DFT results

1. inverse spinel magnesium indate (Imma, #74), (110)-oriented surface: r²SCAN+rVV10 semi-local DFT electron affinity (EA) 4.23 eV, ionization energy (IE) calculated with a semilocal XC functional 6.24 eV
2. Pd5Ge2 (P4/mmm): DFT (r2SCAN) V/N 15.4 Å³/atom
3. warwickite MgGaO4B, (210)-oriented surface: DFT (r2SCAN) ionization potential 6.39 eV
4. VSrO3 (P4/mbm, #127): r²SCAN+U largest local moment 0.74 μB, μ0M 0.00 T, energy gain of the FM state over the most stable alternative spin configuration -31 meV per magnetic atom
5. Au (gold) (Fm-3m, #225): r²SCAN+rVV10 V/N 17.2 Å³/atom [observed: volume = 16.96 Å³/atom (diffraction)]
6. Ba3SnN (P4/mmm): DFT (r2SCAN) (remark: the magnetic order is undecided) largest local moment 0.34 μB, μ0M 0.06 T, abs(P(EF)) 62 %, energy gain of the FM state over the most stable alternative spin configuration 0.0 meV per magnetic atom
7. WNbS4 (Pmmn, #59): r²SCAN+D4 density 5.90 g/cm3, E_hull (compound itself excluded from the hull) 16 meV/atom, electronic DOS g(EF) 0.37 per eV per atom
8. SrNi2Si2N (I4/mmm), (112) surface: the study of adsorption in BEEF-vdW (on RPBE's structures) standard deviation of the oxygen adsorption energy over the BEEF-vdW ensemble 0.26 eV, standard deviation of the carbon adsorption energy over the BEEF-vdW ensemble 0.30 eV, BEEF-vdW ensemble standard deviation of E_ads(C) − E_ads(O) 0.43 eV
9. Cd3Ti3O (Fd-3m, #227): r²SCAN+rVV10 bulk modulus B0 124 GPa
10. HgAg2GeTe3S (Cm, #8): hybrid DFT (HSE06) calculated smallest direct gap 0.75 eV
11. MoCu2O5 (C2/m, #12): DFT (r2SCAN) density 4.72 g/cm3, E_hull (compound itself excluded from the hull) 31 meV/atom, atomization energy per atom 4.85 eV atom⁻¹
12. FeLuO3 orthoferrite: r²SCAN+U (on a learned potential's structures, which DFT didn't relax again where its forces were small, with any size correction from that potential's own relaxations) (remark: here with no correction for the supercell's size) 3D O vacancy migration barrier 0.76 eV
13. ZnBeGe2N4 (I-4): DFT (r2SCAN) ΔEf -0.51 eV atom⁻¹
14. ThNF (R-3m): r²SCAN+rVV10 V/N 15.6 Å³/atom
15. Hf3Zn3N (Fd-3m): r²SCAN+rVV10 density 11.76 g/cm3, E_hull (compound itself excluded from the hull) -34 meV/atom, atomization energy per atom 5.10 eV atom⁻¹, electronic DOS g(EF) 0.45 per eV per atom
16. Zr5ScN6 (C2/m, #12): DFT (r2SCAN) elongation of the Wulff shape 1, flatness of the equilibrium crystal habit 1, weighted surface energy of the Wulff shape 1.586 J/m2, formation energy at a particle size of 5 nm -1.821 eV atom⁻¹, sphericity (Wulff construction) 0.81
17. ZnCd2Se3 (Imm2, #44), (010)-oriented surface: HSE06, as a correction to r²SCAN+rVV10 IP_HSE06 6.17 eV, HSE06 electron affinity of the most stable surface 4.39 eV
18. AgMg2InS4 (Pmn21): r²SCAN+rVV10 density 3.55 g/cm3, E_hull (compound itself excluded from the hull) 28 meV/atom, atomization energy per atom 3.82 eV atom⁻¹
19. Be16ZrGe15As32 (P-4, #81): r²SCANh magnetic moment per atom 0.00 μB per atom
20. MgTa2O6 (magnesium ditantalate) (Pbcn, #60): hybrid DFT (HSE06) calculated band gap 5.76 eV [observed: MgTa2O6 (P42/mnm): band gap = 4.28 eV (absorption edge in optical transmission)]
21. AgHg2InSe4 (Cm), (31-3) surface: r²SCAN+rVV10 E_surf 0.35 J/m2
22. NiTaNa2Se4 (C2/c, #15), (001)-oriented surface: r²SCAN+rVV10 E_surf 0.21 J/m2
23. cadmium gallium oxide spinel: hybrid DFT (HSE06) V/N 11.4 Å³/atom
24. TaTiSbO6 (Pna21, #33): DFT (r2SCAN) V/N 12.9 Å³/atom